PdAuSn3Bi3 (space group R3m, No. 160); r²SCAN; mean atomic volume 27.7 Å³ per atom
Rb2PtSe2 (space group Cmc21, No. 36); r2SCAN+rVV10; B0 33 GPa
RbCuF6 (space group R-3m, No. 166); r²SCAN; mass per unit volume 3.62 g cm⁻³; decomposition energy (negative if stable) 42 meV/atom; cohesive energy per atom 2.87 eV atom⁻¹
LaRhGe2 (space group Cmcm, No. 63); r²SCAN; net magnetization 0.00 μB per atom
calcite calcium carbonate (space group R-3c, No. 167); HSE; mean atomic volume 12.4 Å³ per atom; vs experiment: volume 12.26 Å³/atom (diffraction)
1T-hafnium diselenide; r2SCAN+rVV10; formation energy per atom -1.54 eV atom⁻¹
RhTe8 (space group R-3); r2SCAN+rVV10; net magnetization 0.00 μB per atom
Cu3Mg4HfO12 (space group Im-3, No. 204); GGA-PBEsol; mass per unit volume 5.54 g cm⁻³; total density of states (TDOS) at EF 0.49 per eV per atom
LiBaP (space group P-6m2, No. 187); HSEsol; mean atomic volume 24.5 Å³ per atom
P2TeO7 (space group Cc, No. 9); r²SCAN; mean atomic volume 13.5 Å³ per atom
(001)-oriented NaCuSe surface (space group P4/nmm, No. 129); GGA-PBE; VBM depth below vacuum 2.51 eV
NaLiCrO3 (space group Fddd); r2SCAN+U; calculated direct gap Eg^dir 0.99 eV
lithium periodate (space group Cmmm, No. 65); r²SCAN; mean atomic volume 11.1 Å³ per atom; vs experiment: LiIO4 (P21/c): volume 14.40 Å³/atom (diffraction)
NaCuS (space group P4/nmm, No. 129); r²SCAN; formation energy per atom -0.76 eV atom⁻¹
Ba3TaS5 (space group P63/mcm, No. 193); r2SCAN+rVV10; mass per unit volume 5.48 g cm⁻³; decomposition energy (negative if stable) 172 meV/atom; cohesive energy per atom 5.28 eV atom⁻¹; total density of states (TDOS) at EF 0.26 per eV per atom
LaFeMoO6 (space group C2/m, No. 12); r2SCAN+U; net magnetization 0.00 μB per atom
ditantalum silicide (space group I4/mcm, No. 140); r²SCAN; net magnetization 0.00 μB per atom
Ca2LuF7 (space group P-1); r²SCAN; mean atomic volume 12.4 Å³ per atom
half-Heusler HfPtPb; r²SCAN; B0 139 GPa
TaTe2 (space group P-3m1); r2SCAN+D4; mass per unit volume 8.60 g cm⁻³; decomposition energy (negative if stable) 20 meV/atom; total density of states (TDOS) at EF 0.45 per eV per atom; vs experiment: TaTe2 (C2/m): density 9.4 g/cm³
Cu4Al (space group P213, No. 198); r²SCAN; mean atomic volume 12.2 Å³ per atom
NiPdF6 (space group R-3); r2SCAN+U; mass per unit volume 4.94 g cm⁻³; decomposition energy (negative if stable) -74 meV/atom
monoclinic nickel diphosphide (space group C2/c, No. 15); r2SCANh; formation energy per atom -0.46 eV atom⁻¹; vs experiment: formation enthalpy -129.3 kJ/mol (298 K, relative to white phosphorus)
Y2Co3Zn14 (space group R-3m, No. 166); r²SCAN; formation energy per atom -0.24 eV atom⁻¹
TiReSi4 (space group P6222, No. 180); r²SCAN; formation energy per atom -0.42 eV atom⁻¹
HfSeS (space group P3m1); LDA; net magnetization 0.00 μB per atom
Sc8Ru (space group P-62m, No. 189); GGA-PBEsol; formation energy per atom -0.12 eV atom⁻¹
CsAgCl3 (space group I4/mcm); r²SCAN; formation energy per atom -1.34 eV atom⁻¹
CaRh6As4 (space group P-6m2, No. 187); GGA-PBE; modulus of rigidity (G) 61 GPa; Young modulus 163 GPa
Fe8Co3Pd5 (space group Pm-3m, No. 221); r²SCAN; net magnetization 2.06 μB per atom
Ba3Zn2As4 (space group C2/m, No. 12); r2SCAN+rVV10; net magnetization 0.00 μB per atom
lithium iron nitride (space group Cm, No. 8); r²SCAN; decomposition energy (negative if stable) 19 meV/atom